Computed values

HSE06 hybrid DFT gives CaBe₂N₂ in P4/mbm, No. 127 a mean atomic volume of 10.8 Å^3/atom. As measured, CaBe2N2 (I4/mcm) has a volume of 10.64 Å³/atom (diffraction).
r2SCAN+rVV10 predicts that KNaSi8 in P21/c has a mean atomic volume of 24.0 Å^3/atom.
r2SCAN meta-GGA predicts that PbBrF in C2/m, No. 12 has a mean atomic volume of 26.2 Å^3/atom. As measured, PbBrF (P4/nmm) has a volume of 22.10 Å³/atom (diffraction).
r2SCAN+U predicts that NbV₃O₈ in Immm, No. 71 has a mean atomic volume of 10.4 Å^3/atom.
r2SCAN meta-GGA gives Hg₂Pd₃VSe₆ in P3̄m1, No. 164 a mean atomic volume of 21.1 Å^3/atom.
r2SCAN meta-GGA predicts that Sc₂PtSn in P2₁/m, No. 11 has a mean atomic volume of 20.8 Å^3/atom.
r2SCAN+U gives Rb5Mn3F14 in I4/mmm a mean atomic volume of 17.6 Å^3/atom.
r2SCAN meta-GGA gives ZrNi₂Al₅ in I4/mmm, No. 139 a mean atomic volume of 14.5 Å^3/atom.
r2SCAN+rVV10 gives Li₂Cr₂O₇ in C2, No. 5 a mean atomic volume of 12.1 Å^3/atom.
r2SCAN+U gives MgCrO₂ in C2/m, No. 12 a mean atomic volume of 10.2 Å^3/atom.
r2SCAN meta-GGA gives LiMn2NI2 in I4mm a mean atomic volume of 22.9 Å^3/atom.
DFT (PBE) predicts that TaNi3 in Pmmn has a mean atomic volume of 12.4 Å^3/atom. In the lab, TaNi3 (Pmmn) shows a volume of 12.34 Å³/atom (diffraction).
r2SCANh gives KCuZr(CN₂)₃ in P6₃, No. 173 a mean atomic volume of 14.1 Å^3/atom.
r2SCAN meta-GGA gives Rb₂CuFe(CN)₆ in I4/mmm, No. 139 a mean atomic volume of 17.1 Å^3/atom. In experiments on Rb2CuFe(CN)6 (Fm-3m), the volume is 15.53 Å³/atom (diffraction).
HSE06 hybrid DFT predicts that Ca₂NI in P6₃/mmc, No. 194 has a mean atomic volume of 22.8 Å^3/atom.
r2SCAN+rVV10 predicts that Ti₆Ru₅As₆ in Amm2, No. 38 has a mean atomic volume of 15.3 Å^3/atom.
r2SCAN meta-GGA gives CaF2 in Fm-3m a mean atomic volume of 13.4 Å^3/atom. Experimentally, it has a volume of 13.58 Å³/atom (diffraction).
r2SCAN+U+rVV10 gives perovskite KVF₃ in Pm3̄m, No. 221 a mean atomic volume of 14.0 Å^3/atom. As measured, it has a volume of 14.10 Å³/atom (diffraction).
DFT (PBE) gives PbF₂ in P4₂/mnm, No. 136 a mean atomic volume of 21.3 Å^3/atom. In experiments on PbF2 (Fm-3m), the volume is 17.38 Å³/atom (diffraction).
r2SCAN meta-GGA gives HfFe2Si2 in I4/mmm a mean atomic volume of 14.0 Å^3/atom.
r2SCAN meta-GGA gives GdNi₄Cd in F4̄3m, No. 216 a mean atomic volume of 14.3 Å^3/atom.
r2SCAN+rVV10 gives Cs₂BaSnTe₄ in I4̄, No. 82 a mean atomic volume of 50.0 Å^3/atom.
r2SCAN meta-GGA predicts that SrHf₃C₂N₂ in R3̄m, No. 166 has a mean atomic volume of 13.4 Å^3/atom.
r2SCAN+U predicts that NiTeO₄ in Pnc2, No. 30 has a mean atomic volume of 10.8 Å^3/atom.